Computed values

According to GGA-PBEsol, Cu2As2O7 in C2/m has a ρ of 4.716 g/cm³, a mean nearest-neighbour (NN) spacing of 1.742 angstrom, a unit-cell edge length a of 7.239 angstrom, a b-axis length of 8.250 angstrom, a c of 4.931 angstrom and a cell angle beta (conventional cell) of 111.6 °. In experiments on Cu2As2O7 (monoclinic), the density is 4.67 g/cm³.
According to GGA-PBEsol, InAlSb2 in R3m has a ρ of 5.032 g/cm³, a mean nearest-neighbour (NN) spacing of 2.703 angstrom, a unit-cell edge length a of 4.481 angstrom, a c of 21.94 angstrom and a minimum distance from In to any other atom of 2.781 angstrom.
According to GGA-PBEsol, AlInN2 in P3m1, no. 156 has a ρ of 5.463 g/cm³, a mean nearest-neighbour (NN) spacing of 1.953 angstrom, a unit-cell edge length a of 3.307 angstrom, a c of 5.449 angstrom and an average of the 4 shortest interatomic distances from the In site of 2.116 angstrom.
According to GGA-PBEsol, rock-salt SrS in Fm-3m, no. 225 has a ρ of 3.724 g/cm³, a mean nearest-neighbour (NN) spacing of 2.988 angstrom, a unit-cell edge length a of 5.977 angstrom and an average of the 6 shortest interatomic distances from the Sr site of 2.988 angstrom. Measurements on it find a density of 3.643 g/cm³ and a = 6.01 Å (rock salt).
At the GGA-PBE level, NbLiSO in Pm, no. 6 shows a ρ of 3.813 g/cm³ and a mean nearest-neighbour (NN) spacing of 2.046 angstrom.
According to GGA-PBEsol, ZnC2Se2 in Pc, no. 7 has a ρ of 5.438 g/cm³, a mean nearest-neighbour (NN) spacing of 1.814 angstrom, a unit-cell edge length a of 5.253 angstrom, a b-axis length of 4.405 angstrom, a c of 6.842 angstrom and a cell angle beta (conventional cell) of 107.4 °.
At the GGA-PBE level, Sn3Si in P3m1 shows a ρ of 4.958 g/cm³, a mean nearest-neighbour (NN) spacing of 2.722 angstrom, a unit-cell edge length a of 4.478 angstrom, a c of 14.82 angstrom and an average of the 4 shortest interatomic distances from the Sn site of 2.800 angstrom.
According to GGA-PBEsol, Ge2ZrSnO6 in I4mm has a ρ of 5.549 g/cm³, a mean nearest-neighbour (NN) spacing of 2.055 angstrom, a unit-cell edge length a of 5.696 angstrom, a c of 8.323 angstrom and an average of the 4 shortest interatomic distances from the Ge site of 2.305 angstrom.
At the GGA-PBE level, Al2AgMg in P-6m2, no. 187 (at 6 GPa) shows a ρ of 3.669 g/cm³, a mean nearest-neighbour (NN) spacing of 2.496 angstrom and an average of the 2 shortest interatomic distances from the Al site of 2.384 angstrom.
At the r²SCAN level, HfZrSr2O6 in Fm-3m, no. 225 shows a ρ of 6.385 g/cm³, a mean nearest-neighbour (NN) spacing of 2.228 angstrom, a unit-cell edge length a of 8.256 angstrom and an average of the 6 shortest interatomic distances from the Hf site of 2.053 angstrom.
At the r²SCAN level, diamond-structure Pb shows a ρ of 8.280 g/cm³, a mean nearest-neighbour (NN) spacing of 3.000 angstrom, a unit-cell edge length a of 6.927 angstrom and an average of the 4 shortest interatomic distances from the Pb site of 3.000 angstrom. Experiment gives Pb (Fm-3m) a density of 11340 kg/m³ (sheet).
According to r2SCAN+D3(BJ), Al2TeSe in P-6m2, no. 187 has a ρ of 3.861 g/cm³, a mean nearest-neighbour (NN) spacing of 2.543 angstrom, a unit-cell edge length a of 3.911 angstrom, a c of 33.83 angstrom and an average of the 4 shortest interatomic distances from the Al site of 2.560 angstrom.
At the GGA-PBE level, Ag2AuSn in Pm shows a ρ of 11.34 g/cm³, a mean nearest-neighbour (NN) spacing of 2.962 angstrom, a unit-cell edge length a of 5.267 angstrom, a b-axis length of 4.904 angstrom, a c of 6.026 angstrom and a cell angle beta (conventional cell) of 90.11 °.
At the GGA-PBE level, MoCr2O9 in P-3m1, no. 164 shows a ρ of 3.817 g/cm³, a mean nearest-neighbour (NN) spacing of 1.820 angstrom, a unit-cell edge length a of 5.205 angstrom, a c of 6.378 angstrom and an average of the 6 shortest interatomic distances from the Cr site of 1.813 angstrom.
According to GGA-PBE, CdPtSe2 in P-3m1 has a ρ of 7.467 g/cm³, a mean nearest-neighbour (NN) spacing of 2.814 angstrom, a unit-cell edge length a of 3.739 angstrom, a c of 8.548 angstrom and an average of the 8 shortest interatomic distances from the Cd site of 3.674 angstrom.
At the rev-vdW-DF2 level, Ge2Sc2Te5 in P-3m1 (P-3m1 order with 14% unlike pairs) shows a ρ of 5.632 g/cm³, a mean nearest-neighbour (NN) spacing of 2.845 angstrom, a unit-cell edge length a of 4.101 angstrom and a c of 35.35 angstrom.
At the PBE+D3(BJ) level, Zr4S5Se3 in P3m1, no. 156 shows a ρ of 4.663 g/cm³, a mean nearest-neighbour (NN) spacing of 2.596 angstrom, a unit-cell edge length a of 3.667 angstrom, a c of 23.30 angstrom and an average of the 6 shortest interatomic distances from the Zr site of 2.602 angstrom.
At the GGA-PBE level, WAs2 in C2/m shows a ρ of 10.65 g/cm³, a mean nearest-neighbour (NN) spacing of 2.569 angstrom, a unit-cell edge length a of 9.170 angstrom, a b-axis length of 3.354 angstrom, a c of 7.751 angstrom and a cell angle beta (conventional cell) of 119.2 °. In experiments on it, a = 9.085, b = 3.318, c = 7.69 Å (powder, X-ray diffraction, on the paper's own axes).
At the DFT-LDA level, ZrHfCN in R3m, no. 160 shows a ρ of 10.36 g/cm³, a mean nearest-neighbour (NN) spacing of 2.269 angstrom, a unit-cell edge length a of 3.223 angstrom, a c of 15.80 angstrom and an average of the 6 shortest interatomic distances from the Zr site of 2.296 angstrom.
At the r²SCAN level, Pb2ScKSe6 in Amm2, no. 38 shows a ρ of 4.830 g/cm³, a mean nearest-neighbour (NN) spacing of 2.759 angstrom, a unit-cell edge length a of 11.26 angstrom, a b-axis length of 5.398 angstrom, a c of 11.00 angstrom and an avg. 1NN shell distance (Se site) of 2.723 angstrom.
According to GGA-PBE, PbSrHf2O6 in Pmm2 has a ρ of 8.543 g/cm³, a mean nearest-neighbour (NN) spacing of 2.166 angstrom, a unit-cell edge length a of 4.148 angstrom, a b-axis length of 8.319 angstrom, a c of 4.212 angstrom and an average of the 12 shortest interatomic distances from the Pb site of 3.015 angstrom.
According to GGA-PBEsol, PtKS6I in P-31c, no. 163 has a ρ of 3.799 g/cm³, a mean nearest-neighbour (NN) spacing of 2.456 angstrom, a unit-cell edge length a of 6.142 angstrom and a c of 14.81 angstrom.
According to PBE+D3(BJ), CdTe5 in Pmna, no. 53 has a ρ of 6.661 g/cm³, a mean nearest-neighbour (NN) spacing of 2.995 angstrom, a unit-cell edge length a of 7.969 angstrom, a b-axis length of 6.023 angstrom, a c of 7.795 angstrom and an avg. 1NN shell distance (Te site) of 2.994 angstrom.
At the GGA-PBEsol level, CdHgTe2 in R-3m, no. 166 shows a ρ of 8.688 g/cm³, a mean nearest-neighbour (NN) spacing of 2.997 angstrom, a unit-cell edge length a of 4.243 angstrom, a c of 20.90 angstrom and an average of the 6 shortest interatomic distances from the Hg site of 3.023 angstrom.